First-principles data

PBE+D3(BJ) run on CdZrO2Br2 (P4mm), at 1 GPa finished: unit cell dimension a = 3.676 angstrom, c = 8.217 angstrom, density ρ = 5.914 g/cm³, average distance from each atom to its closest neighbor = 2.432 angstrom, shortest Zr–neighbor distance in the first coordination shell = 2.042 angstrom, longest Zr–neighbour distance in the first coordination sphere = 2.042 angstrom
PBEsol run on Ba2 O6 Sn1 Zr1 (Fm-3m), pressurized to 6 GPa finished: unit cell dimension a = 8.205 angstrom, density ρ = 6.980 g/cm³, average distance from each atom to its closest neighbor = 2.217 angstrom, shortest Ba–neighbor distance in the first coordination shell = 2.901 angstrom, longest Ba–neighbour distance in the first coordination sphere = 2.901 angstrom, relative change in volume ΔV/V_0 = -3.414 %
r²SCAN run on Ge2 Se1 Te1 (Cm) finished: unit cell dimension a = 7.651 angstrom, unit-cell parameter b = 4.063 angstrom, c = 6.991 angstrom, density ρ = 5.658 g/cm³, average distance from each atom to its closest neighbor = 2.667 angstrom, β (conventional cell) = 108.1 degrees
PBE run on 4H-SiC, pressurized to 10 GPa finished: unit cell dimension a = 3.050 angstrom, c = 9.982 angstrom, density ρ = 3.312 g/cm³, average distance from each atom to its closest neighbor = 1.867 angstrom, shortest C–neighbor distance in the first coordination shell = 1.866 angstrom, longest C–neighbour distance in the first coordination sphere = 1.877 angstrom; vs measured: SiC (4H, P63mc) at ambient pressure: a = 3.079, c = 10.073 Å; SiC (mixed 4H and 6H, P63mc) at ambient pressure: density = 3.21 g/cm³ (ceramic, sintered with 1.5 wt% C added, about 0.6 wt% O in powder)
PBE run on HfZrTi2O8 (I-4) finished: unit cell dimension a = 4.987 angstrom, c = 10.53 angstrom, density ρ = 6.258 g/cm³, average distance from each atom to its closest neighbor = 1.908 angstrom, shortest O–neighbor distance in the first coordination shell = 1.858 angstrom, longest O–neighbour distance in the first coordination sphere = 1.860 angstrom
PBE run on calcite-type MnCO3, biaxial ε_∥ = -3%, (0001) plane finished: unit cell dimension a = 4.661 angstrom, c = 16.31 angstrom, density ρ = 3.731 g/cm³, average distance from each atom to its closest neighbor = 1.472 angstrom, shortest C–neighbor distance in the first coordination shell = 1.296 angstrom, longest C–neighbour distance in the first coordination sphere = 1.296 angstrom; vs measured: unstrained MnCO3 (hexagonal, R-3c): density = 3.7 g/cm³ (298 K); unstrained MnCO3 (rhodochrosite, R-3c): a = 4.777, c = 15.66 Å (synthetic)
PBE run on In2TeS (P4/mmm) finished: unit cell dimension a = 3.591 angstrom, density ρ = 6.383 g/cm³, average distance from each atom to its closest neighbor = 3.126 angstrom
PBE run on Nb1 Pt1 S4, isolated sheet finished: unit cell dimension a = 3.528 angstrom, unit-cell parameter b = 6.032 angstrom, average distance from each atom to its closest neighbor = 2.435 angstrom, vertical distance between the top and bottom atoms = 2.852 angstrom, shortest Nb–neighbor distance in the first coordination shell = 2.464 angstrom, longest Nb–neighbour distance in the first coordination sphere = 2.499 angstrom
PBE run on NiPtAsI (P3m1), at 2 GPa finished: unit cell dimension a = 3.801 angstrom, c = 6.255 angstrom, density ρ = 9.667 g/cm³, average distance from each atom to its closest neighbor = 2.568 angstrom, shortest I–neighbor distance in the first coordination shell = 2.699 angstrom, longest I–neighbour distance in the first coordination sphere = 2.699 angstrom
PBEsol run on Ge1 In2 Na2 S6 (Cc), -1.6% uniaxial strain parallel to [001] finished: unit cell dimension a = 12.09 angstrom, unit-cell parameter b = 7.938 angstrom, c = 12.08 angstrom, density ρ = 3.269 g/cm³, average distance from each atom to its closest neighbor = 2.402 angstrom, shortest Ge–neighbor distance in the first coordination shell = 2.213 angstrom; vs measured: Ge1 In2 Na2 S6 (Cc): a = 12.165, b = 7.821, c = 12.236 Å (single crystal, 293 K, single-crystal X-ray diffraction, on the paper's own axes); unstrained Ge1 In2 Na2 S6 (monoclinic, Cc): density = 3.255 g/cm³ (from X-ray cell)
PBEsol run on Co1 Rh1 (P-6m2), biaxial ε_∥ = +0.5%, (11-20) plane finished: unit cell dimension a = 2.627 angstrom, c = 4.161 angstrom, density ρ = 10.85 g/cm³, average distance from each atom to its closest neighbor = 2.573 angstrom, shortest Rh–neighbor distance in the first coordination shell = 2.573 angstrom, longest Rh–neighbour distance in the first coordination sphere = 2.627 angstrom
PBE+D3(BJ) run on Mo3ReS4Se4 (P3m1), +2% biaxial strain in the (0001) plane finished: unit cell dimension a = 3.263 angstrom, c = 24.43 angstrom, density ρ = 6.769 g/cm³, average distance from each atom to its closest neighbor = 2.450 angstrom, shortest S–neighbor distance in the first coordination shell = 2.375 angstrom, longest S–neighbour distance in the first coordination sphere = 2.420 angstrom
PBE run on cubic BaZrO3 (Pm-3m), at 6 GPa finished: unit cell dimension a = 4.179 angstrom, density ρ = 6.291 g/cm³, average distance from each atom to its closest neighbor = 2.263 angstrom; vs measured: BaZrO3 (cubic perovskite, Pm-3m) at ambient pressure: a = 4.193 Å; BaZrO3 (cubic, Pm-3m) at ambient pressure: density = 6.26 g/cm³ (theoretical density)
PBE run on S1 Te5 Zn6 (Cm) finished: unit cell dimension a = 15.89 angstrom, unit-cell parameter b = 4.285 angstrom, c = 10.20 angstrom, density ρ = 5.277 g/cm³, average distance from each atom to its closest neighbor = 2.569 angstrom, β (conventional cell) = 105.8 degrees
PBE run on Pt2 S7 Se1 Sn2 (Cm) finished: unit cell dimension a = 12.64 angstrom, unit-cell parameter b = 7.290 angstrom, c = 7.432 angstrom, density ρ = 5.521 g/cm³, average distance from each atom to its closest neighbor = 2.448 angstrom, β (conventional cell) = 125.1 degrees
PBE run on Hf1 O9 Sr3 Ti2 (P4/mmm), biaxial ε_∥ = +0.75%, (001) plane finished: unit cell dimension a = 4.056 angstrom, c = 11.93 angstrom, density ρ = 5.764 g/cm³, average distance from each atom to its closest neighbor = 2.148 angstrom, shortest O–neighbor distance in the first coordination shell = 1.927 angstrom, longest O–neighbour distance in the first coordination sphere = 2.092 angstrom
PBE run on Au6 Bi1 In4 Sn1 (C2/m) finished: unit cell dimension a = 14.71 angstrom, unit-cell parameter b = 5.030 angstrom, c = 9.533 angstrom, density ρ = 11.61 g/cm³, average distance from each atom to its closest neighbor = 2.891 angstrom, β (conventional cell) = 127.1 degrees
PBE run on Al1 Ga1 N2 (P3m1), biaxial ε_∥ = -2.4%, (11-20) plane finished: unit cell dimension a = 3.130 angstrom, c = 10.03 angstrom, density ρ = 4.774 g/cm³, average distance from each atom to its closest neighbor = 1.900 angstrom, shortest Ga–neighbor distance in the first coordination shell = 1.924 angstrom, longest Ga–neighbour distance in the first coordination sphere = 1.957 angstrom
PBE+D3(BJ) run on Nb1 S3 Te1 W1 (P-6m2) finished: unit cell dimension a = 3.245 angstrom, c = 25.35 angstrom, density ρ = 7.189 g/cm³, average distance from each atom to its closest neighbor = 2.526 angstrom
r²SCAN run on CuIn5S4Se4 (Cmm2), -1.5% uniaxial strain along [010] finished: unit cell dimension a = 7.989 angstrom, unit-cell parameter b = 8.075 angstrom, c = 11.44 angstrom, density ρ = 4.870 g/cm³, average distance from each atom to its closest neighbor = 2.462 angstrom, shortest In–neighbor distance in the first coordination shell = 2.451 angstrom
PBE+D3(BJ) run on S1 Se1 W1 (R3m), pressurized to 3 GPa finished: unit cell dimension a = 3.195 angstrom, c = 18.04 angstrom, density ρ = 9.208 g/cm³, average distance from each atom to its closest neighbor = 2.443 angstrom, shortest W–neighbor distance in the first coordination shell = 2.403 angstrom, longest W–neighbour distance in the first coordination sphere = 2.522 angstrom
PBEsol run on Li1 Mg14 O16 Sb1 (P4/mmm), biaxial ε_∥ = +0.75%, (110) plane finished: unit cell dimension a = 8.568 angstrom, c = 4.314 angstrom, density ρ = 3.801 g/cm³, average distance from each atom to its closest neighbor = 2.065 angstrom, shortest Sb–neighbor distance in the first coordination shell = 2.157 angstrom, longest Sb–neighbour distance in the first coordination sphere = 2.242 angstrom
PBEsol run on YSc2AlN4 (P2/m), -3% uniaxial strain along [010] finished: unit cell dimension a = 5.553 angstrom, unit-cell parameter b = 3.085 angstrom, c = 5.598 angstrom, density ρ = 4.837 g/cm³, average distance from each atom to its closest neighbor = 2.174 angstrom, shortest Sc–neighbor distance in the first coordination shell = 2.162 angstrom
PBE run on Ca1 Cd1 I1 Sb1 (Pmm2), pressurized to 1 GPa finished: unit cell dimension a = 4.959 angstrom, unit-cell parameter b = 5.403 angstrom, c = 6.275 angstrom, density ρ = 3.962 g/cm³, average distance from each atom to its closest neighbor = 2.897 angstrom, average of the 4 shortest interatomic distances from the Sb site = 2.891 angstrom